Simulation summary

ordered InAs<sub>0.25</sub>P<sub>0.5</sub>Sb<sub>0.25</sub> (#111) / r²SCAN / density ρ: 5.203 g/cm³ / ⟨d<sub>NN</sub>⟩: 2.623 angstrom / lattice parameter a: 6.115 angstrom / c: 6.128 angstrom / avg. distance from P to its 4 NNs: 2.595 angstrom / avg. distance from As to its 4 NNs: 2.654 angstrom
CdZn<sub>3</sub>S<sub>3</sub>O (#38) / PBEsol / density ρ: 4.543 g/cm³ / ⟨d<sub>NN</sub>⟩: 2.204 angstrom / lattice parameter a: 3.711 angstrom / b-axis lattice constant: 9.313 angstrom / c: 8.899 angstrom / avg. distance from O to its 4 NNs: 2.086 angstrom
ordered TlGaS<sub>0.5</sub>Te<sub>1.5</sub> (#63) / PBE / density ρ: 6.490 g/cm³ / ⟨d<sub>NN</sub>⟩: 2.728 angstrom / lattice parameter a: 11.90 angstrom / b-axis lattice constant: 12.23 angstrom / c: 6.776 angstrom / avg. distance from S to its 2 NNs: 2.329 angstrom
Ag<sub>5</sub>PS<sub>4</sub> (#36) / r²SCAN / density ρ: 5.686 g/cm³ / ⟨d<sub>NN</sub>⟩: 2.362 angstrom / lattice parameter a: 7.552 angstrom / b-axis lattice constant: 11.97 angstrom / c: 9.025 angstrom / avg. distance from P to its 3 NNs: 2.148 angstrom
ordered Ta<sub>0.5</sub>Nb<sub>0.5</sub>AsP (#8) / PBEsol / density ρ: 8.073 g/cm³ / ⟨d<sub>NN</sub>⟩: 2.514 angstrom / lattice parameter a: 9.097 angstrom / b-axis lattice constant: 3.310 angstrom / c: 13.37 angstrom / lattice angle β of the conventional cell: 96.95 °
ordered Cd<sub>0.5</sub>Mg<sub>0.5</sub>Mo<sub>0.5</sub>W<sub>0.5</sub>O<sub>4</sub> (#3) / PBE / density ρ: 6.233 g/cm³ / ⟨d<sub>NN</sub>⟩: 1.892 angstrom / lattice parameter a: 4.903 angstrom / b-axis lattice constant: 5.876 angstrom / c: 5.035 angstrom / lattice angle β of the conventional cell: 90.94 °
4H-Ag / LDA / density ρ: 11.18 g/cm³ / ⟨d<sub>NN</sub>⟩: 2.829 angstrom / lattice parameter a: 2.831 angstrom / c: 9.237 angstrom / avg. distance from Ag to its 12 NNs: 2.830 angstrom; vs experiment: a = 2.886, c = 10 Å (diffraction); Ag (cubic close-packed, Fm-3m): density 10.5 g/cm³
ordered Hf<sub>0.25</sub>Zr<sub>0.25</sub>Ti<sub>0.5</sub>O<sub>2</sub> (#47) / PBE / density ρ: 5.765 g/cm³ / ⟨d<sub>NN</sub>⟩: 2.018 angstrom / lattice parameter a: 3.123 angstrom / b-axis lattice constant: 6.729 angstrom / c: 6.764 angstrom / avg. distance from Hf to its 6 NNs: 2.069 angstrom